Computed values

According to HSE, Y3Ru2In (P4/mmm, tetragonal) has a lowest Γ-point phonon frequency excluding acoustic modes (imaginary reported as negative) of 69.92 cm-1. According to HSE, ordered Ba0.5Sr0.5ZnSn (P-3m1, trigonal) has a DOS within ~0.2 eV of E_F of 0.136 states/eV per atom. According to mBJ, perovskite thallium manganese fluoride (ε = +2% along [001], all other strain components zero) (remark: doubtful) has an orientationally averaged effective hole mass (harmonic average) of 5.115 m_0. At the rev-vdW-DF2 level, GaBi5 (C2/c, monoclinic) (external pressure of 6 GPa) shows a reflectivity at 589 nm of 78.08 %, an optical constant n at 589 nm of 2.354, an Im(ñ) at 589 nm of 5.631, an optical constant n at 193 nm of 0.358 and an Im(ñ) at 193 nm of 2.202. At the PET-OMat-S (machine-learned potential) level, silver indium diselenide (Amm2, orthorhombic) shows a bulk elastic modulus of 41 GPa. In the lab, AgInSe2 (chalcopyrite, I-42d) shows a bulk modulus of 42 GPa. At the MS0 level, krypton (Fm-3m, cubic) (external pressure of 2 GPa) shows a computed band-gap energy of 8.50 eV. In experiments on Kr (solid, Fm-3m) at ambient pressure, the band gap is 11.7 eV. At the GGA-PBEsol level, CsSn2Br5 (I4/mcm, tetragonal) ([110] axis strained uniaxially by -3%) shows a mean atomic volume of 32.8 Å^3/atom. When unstrained CsSn2Br5 (I4/mcm) is measured, the volume is 34.36 Å³/atom (diffraction). According to HSE, 3R beta-CuCNS (-1% (10-10) biaxial strain) has a computed band-gap energy of 3.48 eV. Experiment gives CuCNS (β, R3m) an optical gap of 3.6 eV (p-type, absorption edge at 345 nm, diffuse reflectance). At the GFN1-xTB (tight binding) level, TiSi4C5 (R3m, rhombohedral) ([1-100] axis strained uniaxially by +1%) shows an effective mass of electrons of 1.43 m_0. According to HSE, Ni6CuAgAl4 (I4/mmm, tetragonal) has a DOS within ~0.4 eV of E_F of 0.322 states/eV per atom. According to ωB97X, C2H6Cd (P21/c, monoclinic) has a computed lowest direct bandgap of 9.695 eV. According to HSE, VNi5 (F-43m, cubic) (in the unit cell of TaNi5) has a computed band-gap energy of 0.00 eV. According to MACE-MPA-0 (machine-learned potential), 413 MAX phase Ti4AlN3 (+3% (10-10) biaxial strain) has a mean atomic volume of 11.8 Å^3/atom. Measurements on unstrained Ti4AlN3 (P63/mmc) find a volume of 11.33 Å³/atom (diffraction). At the GGA-PBEsol level, RbErS2 (R-3m, rhombohedral) (external pressure of 2 GPa) shows a mean atomic volume of 25.1 Å^3/atom. Measurements on RbErS2 (R-3m) at ambient pressure find a volume of 26.67 Å³/atom (293 K, diffraction). According to r²SCAN, fcc titanium has an elastic stiffness constant C44 of 65.16 GPa, a Poisson's ratio (Voigt–Reuss–Hill average) of 0.340, a longitudinal sound speed in the polycrystalline material of 6.003 km s⁻¹, a v_t (polycrystal) of 2.958 km s⁻¹ and a Debye characteristic temperature from elastic data of 381.4 K. Measurements on Ti (P63/mmc) find a Poisson's ratio of 0.35 (298 K) and a longitudinal speed of sound of 6260 m/s (293 K). Measurements on Ti (phase not stated) find a transverse speed of sound of 3125 m/s (polycrystal, 293 K, isotropic, unbounded solid) and a Debye temperature of 420 K (calorimetric, from low-temperature heat capacity). According to HSE, Hf2Cu2PbSiAs2 (P-4m2, tetragonal) has a computed band-gap energy of 0.00 eV.